{"compound": "Ag3SiTe4", "space_group": "I-42m, no. 121", "method": "DFT-r2SCAN", "elastic shear modulus [GPa]": 10, "Young modulus [GPa]": 27}
{"compound": "Tm4HfN5", "space_group": "I4/m, no. 87", "method": "DFT-r2SCAN", "bulk modulus B [GPa]": 206}
{"compound": "alpha-Y2TiO5", "method": "DFT-r2SCAN", "separation between the STH level and the top of the valence band [eV]": 1.84, "self-trapping energy EST of a hole [eV]": 0.649}
{"compound": "corundum-type In2S3", "experiment": "volume = 21.83 Å³/atom (diffraction)", "method": "DFT-r2SCAN", "atomic volume [Å³/atom]": 22.3}
{"compound": "Th2Cu2Sn(2 0 1) surface", "space_group": "P4/mbm, no. 127", "method": "DFT-r2SCAN", "remark": "on (201), next to Cu and Th", "r2SCAN final-state (FS) energy of CO2 split into neighbouring adsorbates [eV]": -3.58}
{"compound": "Ga7Al8GeSb16", "space_group": "P1, no. 1", "method": "HSEsol", "net magnetization [μB per atom]": 0.00}
{"compound": "ZnIn2SnP4(1 0 2) surface", "space_group": "I-4, no. 82", "method": "r2SCAN+rVV10", "surface energy [J m⁻²]": 0.92}
{"compound": "Nb7Rh6(10-11) surface", "space_group": "R-3m, no. 166", "method": "DFT-r2SCAN", "surface energy [J m⁻²]": 2.51}
{"compound": "LiBiSi2O6", "space_group": "C2/c, no. 15", "method": "DD-r2SCANH with spin-orbit coupling", "theoretical Eg [eV]": 5.73}
{"compound": "La2NiIr2", "space_group": "Immm, no. 71", "method": "DFT-r2SCAN", "net magnetization [μB per atom]": 0.00}
{"compound": "Mn2CrSbO6", "space_group": "R3, no. 146", "method": "r2SCAN+U+rVV10", "theoretical Eg [eV]": 2.16}
{"compound": "CuBeGaSe3", "space_group": "Cm, no. 8", "system": "neutral Cu vacancy", "method": "DFT-r2SCAN", "vacancy-induced change in total magnetic moment [Bohr magnetons]": 0.00}
{"compound": "olivine Cd2GeO4", "experiment": "band gap = 3.15 eV (indirect)", "method": "DFT-HSE06", "theoretical Eg [eV]": 2.80}
{"compound": "K2EuWO4(PO4)", "space_group": "Ibca, no. 73", "method": "r2SCAN, quasi-harmonic to first order", "r²SCAN orientation-averaged coefficient of linear thermal expansion at room temperature [ppm/°C]": 11.8, "average linear thermal expansion coefficient from 300 to 1000 K calculated with r2SCAN [ppm/°C]": 13.0, "average Grüneisen parameter at room temperature (r2SCAN)": 0.96, "thermal pressure coefficient αK_T at room temperature calculated with r²SCAN [MPa/K]": 1.80}
{"compound": "GeAsSe", "space_group": "Pnna, no. 52", "experiment": "density = 5.03 g/cm³ (X-ray density, X-ray diffraction)", "method": "r2SCAN+rVV10", "D_calc [g/cc]": 4.87, "energy relative to competing phases [meV per atom]": -26, "E_coh [eV per atom]": 3.47}
{"compound": "GeVO4", "space_group": "I4_1md, no. 109", "method": "r2SCAN+U", "formation enthalpy [eV per atom]": -2.20}
{"compound": "Ba2MgN2", "space_group": "I4/mmm", "method": "DFT-r2SCAN", "net magnetization [μB per atom]": 0.00}
{"compound": "K3Au3Br8", "space_group": "C2/c, no. 15", "method": "DFT-HSE06", "theoretical minimum direct band gap [eV]": 0.83, "theoretical band gap with SOC [eV]": 0.81}
{"compound": "Sr6YGa(BO3)6", "space_group": "R-3, no. 148", "method": "DFT-r2SCAN", "bulk modulus B [GPa]": 91}
{"compound": "Pd16CdSi15", "space_group": "Cm", "method": "DFT-r2SCAN", "net magnetization [μB per atom]": 0.00}
{"compound": "Ca2AsBr", "space_group": "R-3m, no. 166", "system": "neutral Br vacancy", "method": "DFT-r2SCAN", "vacancy-induced change in total magnetic moment [Bohr magnetons]": 1}
{"compound": "ZnIn2SnO6", "space_group": "R3, no. 146", "method": "DFT-HSE06", "hole Fermi surface complexity factor (HSE06)": 6.1, "smallest principal hole effective mass (HSE06) [m₀]": 3.73, "largest eigenvalue of the HSE06 hole effective mass tensor [m₀]": 5.02, "minimum same-k energy spacing between the topmost valence band and the next near the valence band maximum in HSE06 [eV]": 0.00, "assured HSE06 complexity factor for holes": 3.3, "assured DOS mass md* for holes from HSE06 [m₀]": 7.58}
{"compound": "AgCuCdSiS4", "space_group": "Pc, no. 7", "method": "DFT-r2SCAN", "theoretical minimum direct band gap [eV]": 1.38}
{"compound": "ScAlCO", "space_group": "P6_3mc, no. 186", "experiment": "ScAlCO (R-3m): volume = 11.55 Å³/atom (293 K, diffraction)", "method": "r2SCAN+rVV10", "atomic volume [Å³/atom]": 11.5}